## alpha-MnBi
r2SCAN results
maximum magnetic moment on an individual atom: 4.13 μ_B
μ0M: 0.95 T
modulus of the electron spin polarization P(EF): 24 %
min(E_non-FM) − EFM: 97.9 meV per magnetic atom
experiment: ordered moment 3.5 μB (single crystal, for Mn, 300 K, single-crystal neutron diffraction), saturation magnetisation 0.779 T (NiAs type, 290 K)

## HfVCN (P4/nmm)
r2SCAN results
G: 170 GPa
tensile modulus: 421 GPa

## Ba5O2(O2)3 (I4/mmm)
r2SCAN results
total magnetic moment per atom: 0.00 Bohr magnetons per atom

## Cs2LiGdCl6 (Fm-3m)
PBE results
total magnetic moment per atom: 0.70 Bohr magnetons per atom

## Cu2SnTe3 (Imm2)
r2SCAN+rVV10 results
bulk modulus B: 55 GPa

## RePtAl3 (P3m1)
r2SCAN results
volume: 16.1 A^3/atom

## MgFeMo2O8 (P2/c)
r2SCAN+U results
theoretical minimum direct band gap: 1.20 eV

## Ni3Sn-type ZrNi3, no spin
r2SCAN results
E_form: -0.44 eV/atom